Calculations on tetragonal AlNiCoTa (P4mm) with DFT (PBE) (remark: without LO-TO splitting) yield an ω_max(Γ) of 325 cm-1. With optB88-vdW, we obtain for tetragonal Ni3Pt2MoSi6 (P4mm) a DOS within ~0.4 eV of EF of 0.351 states/eV per atom. With PET-OMat-S (machine-learned potential), we obtain for orthorhombic ZrHf2La (Pmm2) a bulk modulus B of 64 GPa. Calculations on tetragonal ZnBAlS4 (I-4) with PET-MAD-S 1.6+D3(BJ) (machine-learned potential) yield a mean atomic volume of 18 A^3/atom. With PET-OMAD-S+D3(BJ) (machine-learned potential), we obtain for rhombohedral Be3CdSSe3 (R3m) a G_VRH of 34.28 GPa, an E_VRH of 89.48 GPa, a single-crystal elastic constant C11 of 124.7 GPa, a single-crystal elastic constant C12 of 49.35 GPa, a single-crystal elastic constant C13 of 51.40 GPa and a single-crystal elastic constant C33 of 135.8 GPa. Calculations on Na3V6N11 (P4bm) (at 5 GPa) with HSEsol yield a calculated smallest direct gap of 2.041 eV. Calculations on orthorhombic Sn4Pt (Ccce) (biaxially strained by -0.75% in the (001) plane) with DFT-LDA yield a mean atomic volume of 23 A^3/atom. In the lab, unstrained Sn4Pt (Ccce) shows a volume of 23.39 Å³/atom (diffraction). Calculations on trigonal Zn3SeTe2 (P3m1) with DFT (PBEsol) yield a minimum optical phonon frequency ω_min at the Γ point (imaginary modes negative) of 27.45 cm-1. Calculations on monoclinic Al4PAs3 (Cm) (biaxially strained by -0.75% in the (001) plane) with DFT (PBEsol) yield a lattice parameter a of 14.64 Å, a b lattice parameter of 3.942 Å, a length of lattice vector c of 6.893 Å, a D_calc of 3.420 g/cm3, a ⟨dNN⟩ of 2.410 Å and a shortest bond length from As to its first coordination sphere of 2.432 Å. With DFT (PBEsol), we obtain for orthorhombic Nb3N2O3 (Cmc21) a formation energy from the elements of -1.8 eV per atom. Calculations on BaFe4Sb12 (Im-3) with DFT (PBE) yield a net spin moment of 0.1 Bohr magnetons per atom. With SevenNet-l3i5 (machine-learned potential), we obtain for rhombohedral Al2O3 (R3m) (biaxially strained by -0.75% in the (0001) plane) a strain energy of 1.819 meV atom⁻¹ and an average in-plane stress (tensile positive) of -4.248 GPa. With DFT (PBE), we obtain for CuSiP2 (I-42d) (+2.4% biaxial strain in the (001) plane, other dimensions held) (remark: doubtful) a strain energy of 12.02 meV atom⁻¹. With DFT (PBE), we obtain for MnAuP (P-62m) (remark: doubtful) a formation energy from the elements of 0.1 eV per atom. With DFT (PBE), we obtain for orthorhombic MoTa2NbC4 (Cmm2) a DOS within ~0.2 eV of EF of 0.710 states/eV per atom. Calculations on rhombohedral Ga7Te10 (R32) with DFT (PBE) yield a calculated bandgap energy of 0.9 eV. Calculations on orthorhombic Ge2SSe (Pmn21) with DFT-LDA yield an electron band mass of 0.28 m0. Calculations on rhombohedral HfPbBi2O6 (R-3) (pressurized to 3 GPa) with DFT (PBEsol) (remark: doubtful) yield a mh* (harmonic average over directions) of 1.527 m0. With EAM (force field), we obtain for trigonal Co8AlW2Ti (P3m1) a mean atomic volume of 13 A^3/atom. Calculations on orthorhombic Sn2CuCo5 (Pmm2) with DFT (PBEsol) yield a DOS within ~0.2 eV of EF of 1.450 states/eV per atom, a spin polarization around the Fermi energy of -65.55 % and a maximum local spin moment of 1.199 μB. With PBE+D3(BJ), we obtain for hexagonal MoReS4 (P-6m2) a D_calc of 6.676 g/cm3, a ⟨dNN⟩ of 2.398 Å, a lattice parameter a of 3.142 Å, a length of lattice vector c of 11.94 Å and a mean bond length between the Re site and its 6 nearest neighbours of 2.397 Å. Calculations on cubic perovskite BaMoO3 (Pm-3m) with SevenNet-0 (machine-learned potential) yield a G_VRH of 24.78 GPa, an E_VRH of 70.10 GPa, a single-crystal elastic constant C11 of 152.8 GPa, a single-crystal elastic constant C12 of 128.4 GPa, a single-crystal elastic constant C44 of 39.70 GPa and a ν (Hill average) of 0.414. Experimentally, BaMoO3 (Pm-3m) has a shear modulus of 94 GPa (cubic perovskite). Calculations on cubic perovskite YAlO3 (Pm-3m) with PET-OMat-S (machine-learned potential) yield a mean atomic volume of 10 A^3/atom. As measured, YAlO3 (P63/mmc) has a volume of 12.34 Å³/atom (diffraction). Calculations on NaAsTe2 (P4/mbm) with PET-MAD-S 1.6 (machine-learned potential) yield a formation energy from the elements of -0.2 eV per atom.